aluminium selenide in #33, under 3 GPa by r²SCAN -> volume 20.8 Å³/atom [experiment: Al2Se3 (Cc) at ambient pressure: volume = 24.63 Å³/atom (diffraction)]
Zr₂Ru₃PtSi₂Ge in #38 by HSE -> volume 15.2 Å³/atom